* Bi₆RuO₁₂ [R-3]: r2SCAN meta-GGA (remark: the magnetic order is undecided) largest site-resolved magnetic moment 1.12 μ_B, saturation magnetic polarisation J_s 0.08 T, absolute spin polarisation at the Fermi level 100 %, magnetic energy difference ΔE = E_other − E_FM (lowest-energy other order) -6 meV per magnetic atom
* Sc3NiSn2 [Pnma]: r²SCAN+rVV10 (remark: the magnetic order is undecided) largest site-resolved magnetic moment 0.17 μ_B, saturation magnetic polarisation J_s 0.06 T, absolute spin polarisation at the Fermi level 6 %, magnetic energy difference ΔE = E_other − E_FM (lowest-energy other order) 1 meV per magnetic atom
* Ti₂In [P-3m1]: r2SCAN meta-GGA largest site-resolved magnetic moment 1.36 μ_B, saturation magnetic polarisation J_s 0.17 T, absolute spin polarisation at the Fermi level 12 %, magnetic energy difference ΔE = E_other − E_FM (lowest-energy other order) -108 meV per magnetic atom
* Ca₂RhO₃ [Immm]: r2SCAN meta-GGA (remark: the magnetic order is undecided) largest site-resolved magnetic moment 0.61 μ_B, saturation magnetic polarisation J_s 0.15 T, absolute spin polarisation at the Fermi level 78 %, magnetic energy difference ΔE = E_other − E_FM (lowest-energy other order) -1 meV per magnetic atom
* Cd₂FeSbO₆ [R3]: r2SCAN meta-GGA largest site-resolved magnetic moment 3.89 μ_B, saturation magnetic polarisation J_s 0.00 T, magnetic energy difference ΔE = E_other − E_FM (lowest-energy other order) -10 meV per magnetic atom
* Rb₃MnF₇ [P4/mbm]: HSE06 hybrid DFT (remark: the magnetic order is undecided) largest site-resolved magnetic moment 2.51 μ_B, saturation magnetic polarisation J_s 0.18 T, magnetic energy difference ΔE = E_other − E_FM (lowest-energy other order) 0.0 meV per magnetic atom
* Bi4Ru6O19 [P1]: r2SCAN meta-GGA largest site-resolved magnetic moment 0.92 μ_B, saturation magnetic polarisation J_s 0.00 T
* La₄InSb₂ [I-42d]: r²SCAN+rVV10 (remark: the magnetic order is undecided) largest site-resolved magnetic moment 0.07 μ_B, saturation magnetic polarisation J_s 0.03 T, absolute spin polarisation at the Fermi level 10 %, magnetic energy difference ΔE = E_other − E_FM (lowest-energy other order) 1 meV per magnetic atom
* Ba₂Mn₂As₂O [P6₃/mmc]: r²SCAN+rVV10 largest site-resolved magnetic moment 3.74 μ_B, saturation magnetic polarisation J_s 0.00 T, magnetic energy difference ΔE = E_other − E_FM (lowest-energy other order) -104 meV per magnetic atom
* Ho₂Hg [I4/mmm]: rev-vdW-DF2 (remark: 4f moments left out) largest site-resolved magnetic moment 0.20 μ_B, saturation magnetic polarisation J_s 0.13 T, absolute spin polarisation at the Fermi level 21 %, magnetic energy difference ΔE = E_other − E_FM (lowest-energy other order) 8 meV per magnetic atom
* Ca₄Cu₃Mn₂O₄S₄ [Ibam]: r2SCAN meta-GGA largest site-resolved magnetic moment 3.55 μ_B, saturation magnetic polarisation J_s 0.00 T, absolute spin polarisation at the Fermi level 0.00 %, magnetic energy difference ΔE = E_other − E_FM (lowest-energy other order) -5 meV per magnetic atom
* V₂SiO₅ [I4₁/amd]: r2SCAN meta-GGA largest site-resolved magnetic moment 1.43 μ_B, saturation magnetic polarisation J_s 0.00 T, magnetic energy difference ΔE = E_other − E_FM (lowest-energy other order) -73 meV per magnetic atom
* Ti₂ZnO [Cmcm]: r2SCAN meta-GGA (remark: the magnetic order is undecided) largest site-resolved magnetic moment 0.39 μ_B, saturation magnetic polarisation J_s 0.00 T, absolute spin polarisation at the Fermi level 0.00 %, magnetic energy difference ΔE = E_other − E_FM (lowest-energy other order) -3 meV per magnetic atom
* La₃Si₂ [P4/mbm]: r²SCAN+rVV10 (remark: the magnetic order is undecided) largest site-resolved magnetic moment 0.12 μ_B, saturation magnetic polarisation J_s 0.06 T, absolute spin polarisation at the Fermi level 32 %, magnetic energy difference ΔE = E_other − E_FM (lowest-energy other order) 4 meV per magnetic atom
* CaGdAlO4 [Aem2]: r2SCAN meta-GGA largest site-resolved magnetic moment 6.85 μ_B, saturation magnetic polarisation J_s 0.00 T, magnetic energy difference ΔE = E_other − E_FM (lowest-energy other order) -1 meV per magnetic atom
* Li₃PdH₂ [P4/mmm]: r2SCAN meta-GGA (remark: the magnetic order is undecided) largest site-resolved magnetic moment 0.04 μ_B, saturation magnetic polarisation J_s 0.07 T, absolute spin polarisation at the Fermi level 15 %
* Mn₄Ir₇Ge₆ [Im-3m]: r2SCAN meta-GGA (remark: the magnetic order is undecided) largest site-resolved magnetic moment 4.19 μ_B, saturation magnetic polarisation J_s 0.83 T, absolute spin polarisation at the Fermi level 34 %, magnetic energy difference ΔE = E_other − E_FM (lowest-energy other order) 1 meV per magnetic atom; vs measured: ordered moment = 4.11 μB (for Mn, 10 K, neutron powder diffraction)
* Sc₆Mg₃O [R-3m]: r2SCAN meta-GGA (remark: the magnetic order is undecided) largest site-resolved magnetic moment 0.30 μ_B, saturation magnetic polarisation J_s 0.24 T, absolute spin polarisation at the Fermi level 14 %, magnetic energy difference ΔE = E_other − E_FM (lowest-energy other order) 4 meV per magnetic atom
* Mg3Fe4V6O24 [P-1]: r²SCANh largest site-resolved magnetic moment 3.95 μ_B, saturation magnetic polarisation J_s 0.00 T, magnetic energy difference ΔE = E_other − E_FM (lowest-energy other order) -12 meV per magnetic atom
* CoSn(PO₄)₂ [C2/m]: r²SCAN+U largest site-resolved magnetic moment 2.58 μ_B, saturation magnetic polarisation J_s 0.00 T, magnetic energy difference ΔE = E_other − E_FM (lowest-energy other order) -1 meV per magnetic atom
* Mo3Cr [Fm-3m]: r2SCAN meta-GGA largest site-resolved magnetic moment 1.22 μ_B, saturation magnetic polarisation J_s 0.06 T, absolute spin polarisation at the Fermi level 7 %
* YMnGaO₅ [Pbam]: r2SCAN meta-GGA largest site-resolved magnetic moment 2.49 μ_B, saturation magnetic polarisation J_s 0.00 T, magnetic energy difference ΔE = E_other − E_FM (lowest-energy other order) -1 meV per magnetic atom
* VOCl [Pmmn]: r²SCAN+U+rVV10 largest site-resolved magnetic moment 1.51 μ_B, saturation magnetic polarisation J_s 0.00 T, magnetic energy difference ΔE = E_other − E_FM (lowest-energy other order) -13 meV per magnetic atom; vs measured: ordered moment = 1.48 μB (orthorhombic, for V, 4 K)
* Cr23C6-type Fe₂₃B₆: r2SCAN meta-GGA largest site-resolved magnetic moment 3.08 μ_B, saturation magnetic polarisation J_s 2.21 T, magnetic energy difference ΔE = E_other − E_FM (lowest-energy other order) 51 meV per magnetic atom; vs measured: saturation magnetisation = 1.696 T
* FeVO₄·H₂O [P-1]: r²SCAN+U largest site-resolved magnetic moment 3.98 μ_B, saturation magnetic polarisation J_s 0.00 T, magnetic energy difference ΔE = E_other − E_FM (lowest-energy other order) -9 meV per magnetic atom
* Y₂MnSi₂ [C2/m]: r2SCAN meta-GGA largest site-resolved magnetic moment 3.47 μ_B, saturation magnetic polarisation J_s 0.00 T, absolute spin polarisation at the Fermi level 0.00 %, magnetic energy difference ΔE = E_other − E_FM (lowest-energy other order) -146 meV per magnetic atom
* DyCoB₄ [Pbam]: r2SCAN meta-GGA (remark: 4f moments left out) largest site-resolved magnetic moment 0.94 μ_B, saturation magnetic polarisation J_s 0.00 T, absolute spin polarisation at the Fermi level 0.00 %, magnetic energy difference ΔE = E_other − E_FM (lowest-energy other order) -24 meV per magnetic atom
* Ca₃CoNb₂O₉ [P2₁/c]: r2SCAN meta-GGA largest site-resolved magnetic moment 2.57 μ_B, saturation magnetic polarisation J_s 0.00 T, magnetic energy difference ΔE = E_other − E_FM (lowest-energy other order) -2 meV per magnetic atom
* HoMn2Al2C [P4/mmm]: r2SCAN meta-GGA (remark: 4f moments left out) largest site-resolved magnetic moment 1.45 μ_B, saturation magnetic polarisation J_s 0.00 T, absolute spin polarisation at the Fermi level 0.00 %, magnetic energy difference ΔE = E_other − E_FM (lowest-energy other order) -12 meV per magnetic atom
* Ba₂VCl₆ [P2₁/c]: r2SCAN meta-GGA (remark: the magnetic order is undecided) largest site-resolved magnetic moment 2.45 μ_B, saturation magnetic polarisation J_s 0.00 T, magnetic energy difference ΔE = E_other − E_FM (lowest-energy other order) 0.0 meV per magnetic atom
* BaSrZrNbO₆ [P4mm]: r2SCAN meta-GGA largest site-resolved magnetic moment 0.25 μ_B, saturation magnetic polarisation J_s 0.00 T, absolute spin polarisation at the Fermi level 0.00 %, magnetic energy difference ΔE = E_other − E_FM (lowest-energy other order) -14 meV per magnetic atom
* GaCrSbO₆ [P4₂nm]: r²SCAN+U (remark: the magnetic order is undecided) largest site-resolved magnetic moment 1.75 μ_B, saturation magnetic polarisation J_s 0.00 T, magnetic energy difference ΔE = E_other − E_FM (lowest-energy other order) 0.0 meV per magnetic atom